Computed values

1. RaSr<sub>2</sub>Se<sub>3</sub> (P-3m1), -1% (11-20) biaxial strain: DFT-PBEsol volume 32.1 Å³ per atom
2. Sn<sub>6</sub>O (P-31m): DFT-HSE06 volume 24.1 Å³ per atom
3. ordered Hf<sub>0.5</sub>Ti<sub>0.5</sub>Ru (Fm-3m), +2.4% (001) biaxial strain: DFT-PBEsol volume 15.9 Å³ per atom
4. Pt3S8 (R-3): DFT-r2SCAN volume 18.3 Å³ per atom
5. KCu<sub>3</sub>O<sub>2</sub> (P2): r²SCAN+rVV10 volume 15.3 Å³ per atom
6. Al<sub>2</sub>B<sub>4</sub>N<sub>5</sub>P (R3): N12 volume 8.5 Å³ per atom
7. GaAl<sub>3</sub>N<sub>3</sub>P (Amm2): DFT-PBEsol volume 12.8 Å³ per atom
8. ordered Ge<sub>0.5</sub>Si<sub>0.5</sub>S<sub>2</sub> (I-4): PET-OMAD-S (machine-learned potential) volume 22.7 Å³ per atom
9. L12 CrPd3 (Pm-3m): rSCAN (remark: not the ground state) volume 14.7 Å³ per atom
10. fluorite-type nickel disilicide: DFT-r2SCAN volume 13.0 Å³ per atom; vs expt.: volume 13.17 Å³/atom (diffraction)
11. Y<sub>2</sub>Si (Cmcm): OFR2 volume 25.5 Å³ per atom
12. ordered Ga<sub>0.5</sub>Al<sub>0.5</sub>Bi (I-42d): PET-OMat-S (machine-learned potential) volume 33.8 Å³ per atom
13. Ti4Ta4CrMo (P-1): r²SCAN+SOC volume 16.6 Å³ per atom
14. HfZr2TiO8 (P-42m): MACE-MPA-0 (machine-learned potential) volume 11.2 Å³ per atom
15. AgBrCl (P2<sub>1</sub>/m), +1% [010] uniaxial strain: vdW-DF-C09 volume 24.6 Å³ per atom
16. HfTaSi (P4/nmm): PET-OMat-S (machine-learned potential) volume 17.9 Å³ per atom
17. wurtzite gallium phosphide, +1.6% [11-20] uniaxial strain: PET-MAD-S 1.6 (machine-learned potential) volume 20.4 Å³ per atom; vs expt.: unstrained GaP (F-43m): volume 20.24 Å³/atom (diffraction)
18. ZrIrRhIn (I-4m2): r²SCAN-L volume 17.3 Å³ per atom
19. Y<sub>2</sub>RuSi (Amm2): PET-OMAD-S (machine-learned potential) volume 21.2 Å³ per atom
20. SnGe (P-6m2), -1% uniaxial strain along [0001]: DFT-r2SCAN volume 28.6 Å³ per atom
21. seleninyl fluoride (SeOF<sub>2</sub>) (P2<sub>1</sub>/m), at p = 4 GPa: r²SCAN+D3(BJ) volume 13.2 Å³ per atom; vs expt.: SeOF2 (Pca21) at ambient pressure: volume 16.44 Å³/atom (diffraction)
22. Mg2ZnCdTi2O8 (Imm2): DFT-r2SCAN volume 11.2 Å³ per atom
23. GaAl<sub>3</sub>Sb<sub>3</sub>As (Pmm2): optB88-vdW volume 28.6 Å³ per atom
24. Sr<sub>4</sub>Te<sub>3</sub> (R-3m), at p = 1 GPa: r²SCAN-L volume 39.6 Å³ per atom
25. Ti3VCN3 (P4mm): GFN1-xTB (tight binding) volume 8.8 Å³ per atom
26. La<sub>2</sub>CoSn (R3m): DFT-r2SCAN volume 25.5 Å³ per atom
27. TaMo<sub>5</sub> (Cmmm), at p = 10 GPa: DFT-PBEsol volume 15.1 Å³ per atom
28. Li<sub>2</sub>CdBr<sub>4</sub> (P-42m): PBEsol+U+D3(BJ)-ATM volume 26.4 Å³ per atom
29. L12 CrPt<sub>3</sub>, +0.75% (001) biaxial strain: BEEF-vdW volume 15.4 Å³ per atom; vs expt.: unstrained CrPt3 (Pm-3m): volume 14.52 Å³/atom (diffraction)
30. W<sub>3</sub>V (Cmmm): r²SCAN+rVV10 volume 15.2 Å³ per atom
31. In<sub>5</sub>Al<sub>2</sub>AsSb<sub>6</sub> (R3m): DFT-HSE06 volume 32.4 Å³ per atom
32. Ti<sub>2</sub>VSi<sub>3</sub> (Amm2), at p = 12 GPa: DFT-r2SCAN volume 13.0 Å³ per atom